Simulation summary

* (112̄0)-oriented Ga₃BN₃P surface [P3m1], t_film = 6.4 Å: DFT-PBEsol specific surface energy 1.47 J/m²
* tetragonal PdS, Na_Pd defect (site 1 of 3), 12.5% Na doping: DFT (LDA) (remark: doubtful) total magnetic moment per cell 0.103 μB, maximum local spin moment 0.020 μB
* HgZn2S2Se [P3m1], (11-20) surface, 6.0 Å film: SCAN+rVV10 ionization potential 6.02 eV
* YFe₄Sn₆, film with its surfaces parallel to the (001) planes, approximately 9 Å thick, indexed in the ordered unit cell, with Pb on the outermost Sn sites: hybrid DFT (HSE06) average DOS within approximately ±0.2 eV of the Fermi level 0.335 states/eV per atom, spin polarization near E_F -10.21 %, maximum local spin moment 2.942 μB
* (100)-oriented ScHf₂Zn₉ surface [C2/m], t_film = 8.4 Å: DFT (LDA) average DOS within approximately ±0.2 eV of the Fermi level 0.623 states/eV per atom
* D024 ZrPd3 [P63/mmc]: SevenNet-l3i5 (machine-learned potential) atomic volume 16.5 Å³/atom; vs experiment: volume = 15.74 Å³/atom (diffraction)
* Na₃FeF₆ [P2₁/c], neutral Hᵢ defect, periodic cell with 40 atoms: DFT (r2SCAN) maximum host-atom displacement 0.433 Å
* AgZn₂AlS₄ [I4̄2m], Au_Zn defect, 1 in every 8 substituted: r²SCAN+rVV10 substitution energy E_sub 2.95 eV
* Cd₂Hg₄Zn₆Te₃Se₉ [Fmm2]: N12 (remark: doubtful: it includes the strain energy of another functional's geometry) E_form -0.40 eV atom⁻¹
* Sr₄YSe₅ [I4/m]: hybrid DFT (HSE06) average DOS within approximately ±0.4 eV of the Fermi level 0.238 states/eV per atom
* LaY₄Ag [P4/mmm], Cu_Ag defect, 1 in every 4 substituted: hybrid DFT (HSE06) average DOS within approximately ±0.4 eV of the Fermi level 1.146 states/eV per atom
* Ba2Pd4SbBi3 [C222], Cd substituting for Pd (site 2 of 3), 1 in 12: AM05 average DOS within approximately ±0.4 eV of the Fermi level 0.468 states/eV per atom
* (100)-oriented ScCuSSe surface [C2/m], t_film = 18.6 Å: hybrid DFT (HSE06) ionization potential 5.22 eV
* TaNb2W8 [C2/m]: PET-MAD-S 1.6 (machine-learned potential) (remark: without LO-TO splitting) highest phonon wavenumber at q = 0 (without LO–TO splitting) 225 cm-1
* (010)-oriented Y₄CuIn surface [P2₁/m], t_film = 10.4 Å: DFT-PBEsol work function φ 2.72 eV
* (112̄0)-oriented ordered InP₀.₇₅As₀.₂₅ surface [P3m1], t_film = 8.4 Å: PBEsol+D3(BJ) E_vac − E_CBM 3.84 eV
* Ca₂AgZn₄Ge₃ [P4̄m2], neutral V_Ge defect (4-fold site), 30 atoms per supercell, pure elements as reference: DFT-PBEsol (remark: doubtful: the cell's symmetry or starting geometry may have kept it from a lower structure) defect formation energy 1.93 eV
* ordered ZrGe₀.₅Si₀.₅O₄ [C2]: DFT-PBEsol ρ 2.342 g cm⁻³, mean nearest-neighbor separation 1.727 Å, lattice parameter a 8.346 Å, lattice parameter b 8.357 Å, cell length c 8.359 Å, β angle of the conventional unit cell 90.07 degrees
* (110)-oriented Ta₃W₅ surface [P4/mmm], t_film = 11.3 Å: hybrid DFT (HSE06) average DOS within approximately ±0.2 eV of the Fermi level 0.504 states/eV per atom
* PuCu2Si2 [I4/mmm], (100) surface, 7.9 Å film: DFT (r2SCAN) (remark: not the ground state; doubtful: the cell isn't fully relaxed) magnetic moment per atom 1.10 μB per atom
* Cr7NiMo8B8 [Cm]: DFT (r2SCAN) atomic volume 10.7 Å³/atom
* (010)-oriented Ge₃Se₂Te surface [P2₁/m], t_film = 6.1 Å: DFT-PBEsol ionization potential 4.73 eV
* (110)-oriented TaCuZn₂ surface [P4mm], t_film = 4.0 Å: vdW-DF-cx work function φ 3.64 eV
* Sc₂Co₆B [Fm3̄m], neutral B_Co defect, 36 atoms per supercell, pure elements as reference: BEEF-vdW (remark: doubtful: it includes the strain energy of another functional's geometry) defect formation energy -0.44 eV
* YV2Al4 [I4/mmm], (101) surface, 8.2 Å film: SOGGA work function φ 4.53 eV
* Na₉Ta₂VTe₁₂ [P3m1]: DFT-PBEsol hole effective mass (harmonic mean over directions) 0.344 m_0
* LaCu₃ [P6₃/mmc]: DFT (r2SCAN) E_form -0.08 eV atom⁻¹
* (100)-oriented Sr₂AlBiO₆ surface [I4/m], t_film = 5.6 Å: DFT (r2SCAN) specific surface energy 1.06 J/m²
* Zn3As2O6 [P21/c]: DFT (r2SCAN) mean high-frequency relative permittivity 3.252, n_avg (long-wavelength limit, mean over directions) 1.803; vs experiment: Zn3As2O6 (reinerite, Pbam): refractive index = 1.79 (at 589 nm, middle principal value)
* MgCd₃AsSe₂I [P1]: DFT (LDA) (remark: doubtful: it includes the strain energy of another functional's geometry) ΔH_mix relative to Cd₄AsSe₂I (I4̄) and Mg₄AsSe₂I (I4̄) -0.054 meV per atom
* LaAgF4 [P4/mmm]: DFT (r2SCAN) E_form -3.34 eV atom⁻¹
* (010)-oriented BaMgSi surface [Pnma], t_film = 9.5 Å: DFT (LDA) calculated band gap 0.19 eV